Simulation summary

When orthorhombic Rh$_{3}$Ni in Pmmm is calculated with HSE06, the DOS within ~0.2 eV of E$_{F}$ is 0.981 states/eV per atom and the mean carrier speed at the Fermi energy is 4.228 10⁵ m/s.
We ran PBEsol on a monoclinic MnPd$_{10}$(100) slab in C2/m (d$_{slab}$ = 13.4 Å) and found that its DOS within ~0.2 eV of E$_{F}$ is 1.589 states/eV per atom, its spin polarization near the Fermi level is 7.08 % and its maximum local spin moment is 3.854 Bohr magnetons.
We ran HSE06 on a tetragonal ScFe$_{4}$As$_{2}$(100) slab in P4$_{2}$/mnm (d$_{slab}$ = 6.9 Å) and found that its DOS within ~0.2 eV of E$_{F}$ is 0.324 states/eV per atom, its spin polarization near the Fermi level is -41.36 % and its maximum local spin moment is 2.993 Bohr magnetons.
We ran HISS on an orthorhombic LaAgZn$_{2}$(100) slab in Pnma (d$_{slab}$ = 10.5 Å) and found that its DOS within ~0.2 eV of E$_{F}$ is 0.516 states/eV per atom.
When the (010) surface of CrMoAs2 in Pmc21 (6.2 Å film) is calculated with HSEsol, the DOS within ~0.2 eV of E$_{F}$ is 0.256 states/eV per atom.
As measured, NpSe (Fm-3m) has an ordered moment of 1.3 μB (for Np). When NpSe in Fm-3m is calculated with HSE06, the DOS within ~0.2 eV of E$_{F}$ is 1.020 states/eV per atom, the spin polarization near the Fermi level is 59.22 % and the maximum local spin moment is 3.603 Bohr magnetons.
When an orthorhombic Ag$_{2}$H$_{2}$F$_{5}$(100) slab in Immm (d$_{slab}$ = 3.5 Å) is calculated with PBEsol, the DOS within ~0.2 eV of E$_{F}$ is 0.357 states/eV per atom.
When tetragonal CaCuAs in I4$_{1}$md is calculated with PBEsol, the DOS within ~0.2 eV of E$_{F}$ is 0.306 states/eV per atom, the G$_{VRH}$ is 38.67 GPa, the E$_{Hill}$ is 98.64 GPa, the c$_{11}$ is 121.7 GPa, the c$_{12}$ is 35.02 GPa and the c$_{13}$ is 47.08 GPa.
When orthorhombic YbAu$_{3}$ in Pmmn is calculated with MS-PBEl (remark: doubtful), the DOS within ~0.2 eV of E$_{F}$ is 0.335 states/eV per atom.
We ran PBEsol on a thin (100)-oriented layer of Ni$_{5}$Ge (about 11 Å thick, with platinum in place of the outermost nickel) and found that its DOS within ~0.2 eV of E$_{F}$ is 1.237 states/eV per atom, its spin polarization near the Fermi level is -24.98 % and its maximum local spin moment is 0.277 Bohr magnetons.
We ran rMS-RPBEl on a (001) film of Zr3NbBi (about 11 Å thick (on the ordered crystal's own axes)) and found that its DOS within ~0.2 eV of E$_{F}$ is 1.266 states/eV per atom.
When Ga4 Mn2 Y1(101) surface in I4/mmm (film 12.1 angstroms in thickness) is calculated with r2SCAN+rVV10, the DOS within ~0.2 eV of E$_{F}$ is 0.507 states/eV per atom, the spin polarization near the Fermi level is -30.00 % and the maximum local spin moment is 4.199 Bohr magnetons.
When an orthorhombic La$_{2}$PtPd$_{2}$(001) slab in Immm (d$_{slab}$ = 12.1 Å) is calculated with rev-vdW-DF2, the DOS within ~0.2 eV of E$_{F}$ is 0.727 states/eV per atom.
When C11b Ti$_{2}$Pd is calculated with TM, the DOS within ~0.2 eV of E$_{F}$ is 0.635 states/eV per atom and the mean carrier speed at the Fermi energy is 4.176 10⁵ m/s.
We ran r2SCAN+SOC on a tetragonal Ti$_{3}$Ru$_{2}$Pt(110) slab in P4/mmm (d$_{slab}$ = 8.8 Å) and found that its DOS within ~0.2 eV of E$_{F}$ is 0.585 states/eV per atom.
We ran r2SCAN on the (110) surface of ZrPtZn2 in F-43m (4.5 Å film) and found that its DOS within ~0.2 eV of E$_{F}$ is 0.822 states/eV per atom.
We ran r2SCAN+rVV10 on tetragonal MnFe$_{2}$PdNi$_{2}$ in P4/mmm and found that its DOS within ~0.2 eV of E$_{F}$ is 0.601 states/eV per atom, its spin polarization near the Fermi level is -56.82 % and its maximum local spin moment is 3.681 Bohr magnetons.
When a thin (100)-oriented layer of Mg$_{3}$Si$_{2}$ (about 8 Å thick, with indium in place of the outermost magnesium) is calculated with TM, the DOS within ~0.2 eV of E$_{F}$ is 0.325 states/eV per atom.
When orthorhombic Ni$_{3}$CuAl$_{2}$ in Cmmm is calculated with HSE06, the DOS within ~0.2 eV of E$_{F}$ is 0.304 states/eV per atom.
We ran r2SCAN on a cubic NbNiCuAl(110) slab in F$\bar{4}$3m (d$_{slab}$ = 6.3 Å) and found that its DOS within ~0.2 eV of E$_{F}$ is 0.604 states/eV per atom.
We ran PBEsol on cubic ThSe in Pm$\bar{3}$m and found that its DOS within ~0.2 eV of E$_{F}$ is 0.551 states/eV per atom and its mean carrier speed at the Fermi energy is 5.708 10⁵ m/s.
We ran r2SCAN on an orthorhombic Sc$_{3}$CoCu$_{2}$(010) slab in Cmmm (d$_{slab}$ = 13.4 Å) and found that its DOS within ~0.2 eV of E$_{F}$ is 0.607 states/eV per atom and its spin polarization near the Fermi level is 7.11 %.
We ran r2SCAN on Rb2AgNiF6 in Fm-3m and found that its DOS within ~0.2 eV of E$_{F}$ is 0.155 states/eV per atom, its spin polarization near the Fermi level is 99.99 % and its maximum local spin moment is 1.349 Bohr magnetons.
We ran HSE06 on the (001) surface of La2IrRhB2N2 in P-4m2 (7.5 Å film) and found that its DOS within ~0.2 eV of E$_{F}$ is 0.224 states/eV per atom.
We ran r2SCAN+rVV10 on the (11-20) surface of SrAu2AgAl2 in P-3m1 (8.8 Å film) and found that its DOS within ~0.2 eV of E$_{F}$ is 0.476 states/eV per atom.
We ran r2SCAN+D3(BJ) on a 2D sheet of monoclinic Hf$_{2}$TaSe$_{6}$ in C2/m (2L) and found that its DOS within ~0.2 eV of E$_{F}$ is 0.312 states/eV per atom.
When a thin (100)-oriented layer of Mg$_{2}$Ir$_{3}$Zn$_{6}$ (ca. 9 Å thick, in the ordered crystal's own setting, outermost Mg sites occupied by In) is calculated with LDA, the DOS within ~0.2 eV of E$_{F}$ is 0.477 states/eV per atom.
When a (10-10) film of La2Ir (about 11 Å thick, with Lu for the outermost La) is calculated with TM, the DOS within ~0.2 eV of E$_{F}$ is 0.738 states/eV per atom.
We ran BEEF-vdW on the (10-10) surface of CaZnGe in P-62m (6.0 Å film) and found that its DOS within ~0.2 eV of E$_{F}$ is 0.755 states/eV per atom.
We ran TM on a cubic Y$_{2}$ZnIn(110) slab in Fm$\bar{3}$m (d$_{slab}$ = 5.1 Å) and found that its DOS within ~0.2 eV of E$_{F}$ is 1.049 states/eV per atom.
When a hexagonal Y$_{3}$Ni$_{2}$AuIn$_{3}$(10$\bar{1}$0) slab in P$\bar{6}$2m (d$_{slab}$ = 19.5 Å) is calculated with HISS (remark: doubtful), the DOS within ~0.2 eV of E$_{F}$ is 0.427 states/eV per atom.
When a thin (100)-oriented layer of GaSb (thickness ≈ 14 Å) is calculated with vdW-DF-C09, the DOS within ~0.2 eV of E$_{F}$ is 0.454 states/eV per atom.